First-principles data

tetragonal Bi1 Ir2 Sb1 Sc1 Ta1 (I-4, tetragonal) | r2SCAN with the gap of HSE06, with independent particles | film's extinction coefficient k at 365 nm 2.86 | film's refractive index n at 365 nm 4.21
monoclinic zinc metasilicate pyroxene | r2SCAN | volume 11.1 Å³ per atom; vs measured: volume 11.05 Å³/atom (diffraction)
LiLa$_3$Y$_3$Al$_3$Se$_{14}$ (P1, triclinic), (110) face | r2SCAN+rVV10 (remark: perhaps lowered by a distortion) | surface energy 0.68 J/m²
Nb$_2$CSe$_2$ (P$\bar{3}$m1, trigonal), spin-orbit: if heavy | r2SCAN | phonon-limited resistivity at 300 K along the best direction in r2SCAN, with any correction for spin-orbit coupling 38.19 μΩ cm | ratio of the highest to the lowest resistivity by direction in r2SCAN, with any correction for spin-orbit coupling 25.83 | phonon-limited resistivity at 77 K by Ziman's formula in r2SCAN, with any correction for spin-orbit coupling 7.67 μΩ cm | rise of the phonon-limited resistivity with temperature at 300 K in r2SCAN, with any correction for spin-orbit coupling 0.384 % per K | Drude lifetime of the electrons at 300 K in r2SCAN, with any correction for spin-orbit coupling 9.4 fs | plasma energy in r2SCAN 3.04 eV